crystal & space group & case & theory & remark & result & observed \\
\hline
AgInSe2 & R-3m & - & hybrid DFT (HSE06) & - & calculated band gap 0.14 eV & AgInSe2 (chalcopyrite, I-42d): band gap 1.2 eV (298 K) \\
Zn16Si15CAs16P16 & C2 & - & r2SCANh & - & net magnetic moment 0.00 μB/atom & - \\
Cu2HgSSe3Sn(001) surface & Cm & - & the study of adsorption in HSE06+D4 (starting from r2SCAN+rVV10's structures) & on one of two sides that nearly tie & adsorption energy of H by HSE06+D4 0.89 eV & - \\
BaCl6Cs4 & R-3c & - & r2SCAN+rVV10 & - & net magnetic moment 0.00 μB/atom & - \\
AsAu3Ca2 & Fmmm & - & DFT (r2SCAN) & - & shear modulus 19 GPa; Young's modulus 51 GPa & - \\
AsInSeZn & Pca21 & neutral selenium vacancy & DFT (r2SCAN) & - & change of the net moment by a vacancy 0.00 μB & - \\
PdAl & R-3 & - & r2SCAN+rVV10 & - & bulk modulus 171 GPa & - \\
AlGe5NiY2(115) surface & Amm2 & treated as non-magnetic & DFT (r2SCAN) & - & surface energy 1.19 J/m2 & - \\
N4ThY4 & I4/m & - & DFT (r2SCAN) & - & formation energy -1.63 eV/atom & - \\
pirquitasite (Ag2S4SnZn) & I-4 & (123) slab & r2SCAN+rVV10 & may be polar & surface energy 0.67 J/m2 & - \\
trechmannite (AgAsS2) & - & - & QSGW with the vertex & - & band gap by QSGW with the vertex 2.63 eV; least direct gap by QSGW with the vertex 2.76 eV & AgAsS2 (phase not stated): band gap 2.08 eV (295 K, indirect, polarization perpendicular to crystal axis, indirect absorption edge), smallest direct gap 2.14 eV (293 K, photoconductivity spectral maximum) \\
Ba3EuF32La8 & P1 & - & PBE0 & the magnetic order is undecided & largest atomic moment 6.82 μB; magnetisation 0.13 T & - \\
YAl7Si16O40(O2)4 & P1 & (010) surface & r2SCAN+rVV10 & - & surface energy 0.12 J/m2 & - \\
Y2Zn3 & Immm & - & DFT (r2SCAN) & - & bulk modulus 70 GPa & - \\
O6SbTaTi & P-1 & - & r2SCAN+U & - & calculated least direct gap 2.96 eV & - \\
AsNaSr & P-62m & - & DFT (r2SCAN) & - & volume 27.1 Å³/atom & volume 27.04 Å³/atom (diffraction) \\